r2SCAN run on orthorhombic copper arsenide Cu5As (No. 65) finished: volume per atom = 12.3 Å³/atom
r²SCAN+rVV10 run on orthorhombic copper mercury telluride CuHg2Te3 (No. 44) finished: volume per atom = 30.7 Å³/atom
r2SCAN run on orthorhombic intermetallic Er2PtAu (No. 26) finished: volume per atom = 22.0 Å³/atom
r²SCAN+rVV10 run on trigonal nickel hafnium chloride NiHfCl6 (No. 163) finished: volume per atom = 23.8 Å³/atom
r²SCAN+rVV10 run on wolframite-type MgWO4 (P2/c) finished: volume per atom = 10.8 Å³/atom; vs experimental value: volume = 11.00 Å³/atom (diffraction)
r2SCAN run on argutite (germanium dioxide) finished: volume per atom = 9.3 Å³/atom; vs experimental value: volume = 9.21 Å³/atom (diffraction)
r2SCAN run on Sc3SnO (P4/mbm) finished: volume per atom = 17.7 Å³/atom
r²SCAN+rVV10 run on TlYP2Se6 (P21) finished: volume per atom = 25.9 Å³/atom